Computed values

With PBE, we obtain for Ca2PbF6 (space group P-3m1) a C13 of 56.51 GPa, a C33 of 109.4 GPa and a C44 of 38.15 GPa.

With LDA, we obtain for a 2D sheet of Ti3Te2SSe3 (remark: doubtful) a work function φ of 5.23 eV.

Measurements on bulk SrZn2N2 (P-3m1) find a band gap of 1.6 eV (powder). Calculations on the (11-20) surface of SrZn2N2 (space group P-3m1) (3.6 Å film) with HSE06@PBE yield a calculated bandgap of 1.39 eV.

With PBE, we obtain for a (1 0 0)-oriented WTiO4 surface (space group I-4m2) (7.9 Å thin film) a DOS within ~0.2 eV of E_F of 0.145 states/eV per atom.